First-principles data

Experimentally, Tb2O2Te (I4/mmm) has a volume of 19.32 Å³/atom (diffraction). At the SevenNet-l3i5 (machine-learned potential) level, tetragonal terbium oxytelluride (Tb2O2Te) [I4/mmm] shows a volume per atom of 19.6 A^3/atom.
At the HSE level, tetragonal Na3MnO4 [I-42m] shows a volume per atom of 13.8 A^3/atom.
According to GGA-PBEsol, tetragonal AgPbSeF [P4/nmm] (+2% (001) biaxial strain) has a volume per atom of 19.7 A^3/atom.
At the r²SCAN level, orthorhombic MgCd2SnO4 [Imm2] (under 15 GPa pressure) shows a volume per atom of 12.5 A^3/atom.
As measured, Sr3V2O8 (R-3m) has a volume of 14.10 Å³/atom (diffraction). At the GGA-PBEsol level, palmierite-type strontium orthovanadate shows a volume per atom of 13.8 A^3/atom.
According to r2SCAN+D3(BJ), trigonal ordered HfSe1.75Te0.25 [P3m1] (-3% (0001) biaxial strain) has a volume per atom of 24.7 A^3/atom.
According to GGA-PBEsol, rhombohedral In2Ga2P3As [R3m] has a volume per atom of 23.4 A^3/atom.
According to GGA-PBEsol, TiPt9Cu2 [I4/mmm] (I4/mmm order with 67% unlike pairs) has a volume per atom of 14.4 A^3/atom.
Measurements on PbS (Fm-3m) find a volume of 25.98 Å³/atom (200 K, diffraction). At the PET-MAD-S 1.6 (machine-learned potential) level, galena (lead(II) sulfide) [Fm-3m] shows a volume per atom of 26.8 A^3/atom.
According to GGA-PBEsol, rhombohedral LaRu2FeO6 [R3] (+2.4% (0001) biaxial strain) (remark: doubtful) has a volume per atom of 11.4 A^3/atom.
According to HSE, tetragonal RbKCdO2 [I4mm] has a volume per atom of 23.6 A^3/atom.
At the r²SCAN level, orthorhombic BeSiSb2 [Amm2] shows a volume per atom of 24.7 A^3/atom.
According to GFN1-xTB (tight binding), rhombohedral RuCoNi2Si8 [R-3m] (under 12 GPa pressure) has a volume per atom of 13.7 A^3/atom.
At the PET-OMat-S (machine-learned potential) level, monoclinic FeMn2Te4 [C2/m] shows a volume per atom of 23.1 A^3/atom.
At the rev-vdW-DF2 level, trigonal Sn3Pt2Se10 [P-3m1] (-1% (0001) biaxial strain) shows a volume per atom of 23.7 A^3/atom.
According to rev-vdW-DF2, monoclinic SnSSe [P2] (remark: doubtful: it relaxed to a cell whose proportions differ from the given one's by over 8%) has a volume per atom of 28.3 A^3/atom.
At the GGA-PBEsol level, tetragonal Ti8Co3Cu5 [P4mm] shows a volume per atom of 13.4 A^3/atom.
At the HSE level, Cs2Ag2HfS4 [C222] shows a volume per atom of 30.0 A^3/atom.
According to HSE, trigonal SrRuFeO6 [P-31c] (-4.5% (0001) biaxial strain) has a volume per atom of 12.4 A^3/atom.
At the MACE-MPA-0 (machine-learned potential) level, rhombohedral SnGeGa4Se8 [R3m] shows a volume per atom of 25.6 A^3/atom.
At the GGA-PBEsol level, trigonal Ga5AlN2P4 [P3m1] shows a volume per atom of 17.1 A^3/atom.
According to GGA-PBEsol, Mn2CoSn [F-43m] (at 20 GPa) has a volume per atom of 11.9 A^3/atom.
At the rev-vdW-DF2 level, monoclinic SrMnCl4 [P2/m] (all spins aligned parallel) shows a volume per atom of 26.7 A^3/atom.
According to MACE-MPA-0 (machine-learned potential), orthorhombic Cu2PtNiAl4 [Fmm2] has a volume per atom of 13.2 A^3/atom.